Calculated properties

Within r2SCANh, B2 RhAl (space group Pm-3m) is found to have an a-axis lattice constant of 2.968 angstrom. In experiments on it, a = 2.98 Å (CsCl type).

Cl5 Ta1 (space group C2/m, #12) was studied in r2SCAN meta-GGA, where its heat of formation equals -1.59 eV atom⁻¹. As measured, it has a formation enthalpy of -858.98 kJ/mol, or -1.4838 eV/atom (single crystal, 298.15 K, reaction calorimetry).

trigonal Te (space group P3121, #152) was studied in BEEF-vdW, where its V/N equals 37.4 Å³/atom. As measured, Te (P3121) has a volume of 33.94 Å³/atom (diffraction).

NaCl-type HfC was studied in revPBE, where its C33 equals 481 GPa, its C44 equals 170 GPa and its C66 equals 170 GPa. In the lab, it shows a C44 of 180 GPa.

O20 P5 Rb3 Ti3 (space group Pca21, #29) was studied in B3LYP, where its V/N equals 14.2 Å³/atom.

FeB-type MnB (space group Pnma, #62) was studied in r2SCAN0, where its magnetic moment per atom equals 1.68 Bohr magnetons per atom. When MnB (Pnma) is measured, the saturation moment per atom is 0.96 μB.

Cs1 Ho1 Te3 Zn1 (space group Cmcm, #63) was studied in AM05, where its a-axis lattice constant equals 4.353 angstrom, its b-axis length equals 17.200 angstrom and its cell length c equals 11.508 angstrom. Experimentally, it has a = 4.376, b = 16.721, c = 11.582 Å (153 K, X-ray diffraction, on the paper's own axes).

B1 SrSe was studied in r2SCAN+D3, where its a-axis lattice constant equals 6.237 angstrom. Measurements on it find a = 6.237 Å.

c-Zr3N4 (on the r2SCAN structure) was studied in HISS, where its theoretical minimum direct energy gap equals 2.06 eV. Experimentally, Zr3N4 (I-43d) has a band gap of 1.6 eV (cubic Th3P4 type, direct; spectroscopy combined with theory, soft X-ray spectroscopy).

Within vdW-DF3-opt2, C15 LaPt2 (space group Fd-3m, #227) is found to have a heat of formation of -1.10 eV atom⁻¹.

orthorhombic WTe2 was studied in optB88-vdW (remark: the same as without the splitting, since it is a metal in optB88-vdW), where its highest Γ-point phonon frequency including LO-TO splitting equals 227 1/cm.

Within RPBE, K4Nb6O17 (space group Pna21) is found to have a highest Γ-point phonon frequency including LO-TO splitting of 882 1/cm.

K4 Nb2 S11 (space group Pca21, #29) was studied in DFT-LDA, where its heat of formation equals -0.97 eV atom⁻¹.

Cl4 O1 W1 (space group I4, #79) was studied in r2SCAN meta-GGA (remark: the highest polar mode's), where its zone-center transverse-optic mode frequency ωTO equals 832 1/cm.

monoclinic CrCl3 was studied in MS2, where its theoretical minimum direct energy gap equals 3.04 eV. In the lab, CrCl3 (C2/m) shows an optical gap of 3.1 eV (monoclinic layered, optical transmission).

Within HSEsol, TlCr5Se8 (space group C2/m) is found to have a theoretical band-gap energy of 0.86 eV.

Ba4 Ga5 Li1 Se12 (space group P-421c, #114) (on the r2SCAN+rVV10 structure) was studied in LC-ωPBE, where its theoretical minimum direct energy gap equals 7.65 eV.

Within revPBE, Sr-åkermanite (Sr2MgSi2O7) (space group P-421m) is found to have a V/N of 14.6 Å³/atom. As measured, it has a volume of 13.81 Å³/atom (293 K, diffraction).

Cu1 Rb1 Se3 Zr1 (space group Cmcm, #63) (on the r2SCAN+rVV10 structure) was studied in B3LYP, where its theoretical band-gap energy equals 1.39 eV. Measurements on it find a band gap of 0.95 eV (diffuse reflectance).

alpha-KLuW2O8 was studied in PBE+U, where its theoretical minimum direct energy gap equals 3.70 eV.

Within HSE06 hybrid DFT, Li1 Mg1 O4 V1 (space group Cmcm, #63) is found to have a heat of formation of -2.60 eV atom⁻¹.

half-Heusler LuPtBi was studied in RPBE, where its vL equals 3.30 km/s, its transverse sound velocity equals 1.75 km/s and its Debye temperature equals 198 K. In experiments on it, the Debye temperature is 190 K (cubic half-Heusler, calorimetric, specific heat).

Within optB86b-vdW, Tl6SI4 (space group P4/mnc) is found to have an a-axis lattice constant of 9.162 angstrom and a cell length c of 9.639 angstrom. Experimentally, it has a = 9.176, c = 9.588 Å (293 K, diffraction).

Within optB86b-vdW, vaesite (NiS2) is found to have a heat of formation of -0.35 eV atom⁻¹. As measured, NiS2 (Pa-3) has a formation enthalpy of -131.4 kJ/mol (298 K).